DFT results

r2SCAN+U predicts that NiTlK₂F₆ [#148] has a hole mass (in the ab plane) of 1.8 m_e.
r2SCAN+rVV10 predicts that In₂CaCl₆ [#15] has a volume of 32.3 Å³/atom.
r²SCAN predicts that ULi₂GeSe₄ [#10] has a mean Bader basin volume (Li) of 4.1 Å³, a mean Bader basin volume (U) of 20.6 Å³, a mean Bader basin volume (Ge) of 18.1 Å³ and a mean Bader basin volume (Se) of 34.1 Å³.
r²SCAN predicts that Rh₃LiFr₂F₁₂ [#166] has a nearest neighbours (Rh–F) of 1.96 Å, a nearest neighbours (Li–F) of 2.03 Å and a nearest neighbours (Fr–F) of 3.09 Å.
r²SCAN predicts that Hg₃AgSbO₆ [#167] has an electron density of states mass of 0.72 m_e, an effective density of conduction states at 300 K of 1.5e+19 per cm³, a distance to the next conduction band of 2.31 eV, a hole mass of 2.6 m_e, a hole density of states mass of 5.3 m_e and an effective density of valence states at 300 K of 3.1e+20 per cm³.
r²SCAN gives IrRh₂O₆ [#58] an interband ε2 (0.5 eV) of 20, an interband ε2 (0.75 eV) of 19, an interband ε2 (1 eV) of 16, an interband ε2 (1.25 eV) of 11, an interband ε2 (1.5 eV) of 9.4 and an interband ε2 (2 eV) of 5.7.
r²SCAN predicts that Th2RuIr3Si4 [P-4m2] has an interband ε2 (0.5 eV) of 31, an interband ε2 (0.75 eV) of 26, an interband ε2 (1 eV) of 28, an interband ε2 (1.25 eV) of 24, an interband ε2 (1.5 eV) of 17 and an interband ε2 (2 eV) of 15.
r2SCAN+U gives VMnAsO₆ [#163] a bulk modulus of 136 GPa.
r²SCAN predicts that Sn₄GaAu₅ [#1] has a field gradient Vzz (Ga) of 4.26 ×10²¹ V/m², a field gradient's asymmetry (Ga) of 0.17, a quadrupole coupling size (Ga) of 17.6 MHz and a highest NQR line (Ga) of 8.84 MHz.
r2SCAN+rVV10 gives PuAcSe₂ [#166] a theoretical band gap with spin-orbit coupling of 0.00 eV.
r2SCAN+U+rVV10 predicts that MnAg₄Cl₆F [#216] has a formation energy of -0.83 eV/atom.
r²SCAN gives Sn₃BaGe [#8] a mean Bader basin volume (Ba) of 29.9 Å³, a mean Bader basin volume (Sn) of 32.1 Å³ and a mean Bader basin volume (Ge) of 26.7 Å³.
r²SCAN predicts that Sc2Rh5GaB2 [P4/mbm] has an electrons per atom (filled shells, Sc 3d) of 1.7, a band centre from the Fermi level (filled shells, Sc 3d) of -2.82 eV, an electrons per atom (filled shells, Rh 4d) of 8.3, a band centre from the Fermi level (filled shells, Rh 4d) of -3.18 eV, an electrons per atom (filled shells, Ga 4s) of 1.1 and a band centre from the Fermi level (filled shells, Ga 4s) of -7.41 eV.
r²SCAN gives AgYBaS₃ [#63] an elastic constant (C11) of 114 GPa, an elastic constant (C12) of 36.6 GPa, an elastic constant (C13) of 28.2 GPa, an elastic constant (C22) of 84.1 GPa, an elastic constant (C23) of 30.1 GPa and an elastic constant (C33) of 108 GPa.
r²SCAN predicts that SnSbF5 [Cc] has a mean Bader charge (Sn) of 1.63 e, a mean Bader charge (Sb) of 2.24 e and a mean Bader charge (F) of -0.78 e.
r²SCAN gives Rh₇Sc₄Si₆ [#229] an electrons per atom (filled shells, Sc 3d) of 1.8, a band centre from the Fermi level (filled shells, Sc 3d) of -2.60 eV, an electrons per atom (filled shells, Rh 4d) of 8.4, a band centre from the Fermi level (filled shells, Rh 4d) of -2.98 eV, an electrons per atom (filled shells, Si 3p) of 2.9 and a band centre from the Fermi level (filled shells, Si 3p) of -3.47 eV.
r2SCAN+U predicts that Ba₂FeCmO₆ [#225] has a wavelength (dip in reflectance) of 490 nm and a reflectance (dip in reflectance) of 7 %.
GW (G0W0 from r2SCAN) predicts that SmCsO₂ [#194] (remark: 4f levels left out) has a theoretical least direct gap of 5.04 eV, a quasiparticle weight at valence top of 0.76 and a quasiparticle weight at conduction bottom of 0.85.
r²SCAN predicts that IrHfCa [#129] has a formation energy of -0.68 eV/atom.
r²SCAN predicts that ZrV2Ru3 [P4/mmm] has a plasma frequency of 3.91 eV, a rms Fermi velocity of 3.38 ×10⁵ m/s, a resistivity times mean free path of 12.5 ×10⁻¹⁶ Ω m², a lowest plasma frequency of 3.15 eV, a highest plasma frequency of 4.24 eV and a resistivity times mean free path along best axis of 11.2 ×10⁻¹⁶ Ω m².
r²SCAN gives K2Tl2IrO6 [C2/m] a shear modulus of 31.4 GPa, a Young's modulus of 81.3 GPa, a Poisson ratio of 0.29, a density of 7.22 g/cm³, a hydrostatic bulk modulus of 60.3 GPa and a universal anisotropy index of 1.6.
r²SCAN predicts that AlNi₁₄Co [#38] has a mean Bader basin volume (Co) of 11.5 Å³, a mean Bader basin volume (Ni) of 11.0 Å³ and a mean Bader basin volume (Al) of 4.7 Å³.
r2SCAN+U gives Ba2CaCoFe2F14 [C2/c] a field gradient Vzz (Ba) of 5.66 ×10²¹ V/m², a field gradient's asymmetry (Ba) of 0.53, a quadrupole coupling size (Ba) of 32.3 MHz, a highest NQR line (Ba) of 16.9 MHz, a field gradient Vzz (Ca) of -3.08 ×10²¹ V/m² and a field gradient's asymmetry (Ca) of 0.95.
r²SCAN predicts that Ag2Mo3Te3O16 [C2] has an electron effective mass of 2.40 m_e.
r²SCAN gives Zr2Ni3Ga [P63/mmc] a reflectance (450 nm) of 59 %, a reflectance (550 nm) of 62 %, a reflectance (633 nm) of 60 % and a reflectance (650 nm) of 60 %.
r2SCAN shifted to the HSE06 gap gives Ti₂ZrPb₃O₉ [#25] a refractive index at long wavelengths of 2.33, an electronic permittivity of 5.43, a refractive index at 589 nm of 2.41, a birefringence at long wavelengths of 0.013, a birefringence at 589 nm of 0.014 and a Abbe number of 23.
r²SCAN predicts that Y4AuPSe2 [P2/m] has a wavelength (dip in reflectance) of 580 nm and a reflectance (dip in reflectance) of 24 %.
r²SCAN predicts that CuAsF₆ [#163] has a volume of 12.6 Å³/atom.
When Li2Cd3Se4O12 (P-1) is measured, the volume is 14.68 Å³/atom (298 K, diffraction). r²SCAN predicts that Li₂Cd₃Se₄O₁₂ [#2] has a volume of 14.8 Å³/atom.
r²SCAN predicts that TiPbO₃ [#14] has a mean Bader basin volume (Pb) of 21.9 Å³, a mean Bader basin volume (Ti) of 7.9 Å³ and a mean Bader basin volume (O) of 15.9 Å³.
r²SCAN gives Li4P2O8·4H2O [P21/c] an electrons per atom (filled shells, H 1s) of 0.4, a band centre from the valence band top (filled shells, H 1s) of -6.98 eV, an electrons per atom (filled shells, P 3p) of 1.1, a band centre from the valence band top (filled shells, P 3p) of -4.66 eV, an electrons per atom (filled shells, O 2p) of 5.0 and a band centre from the valence band top (filled shells, O 2p) of -3.10 eV.
r2SCAN+U gives CoAs₂O₄ [#84] an elastic constant (C16) of 0.2 GPa.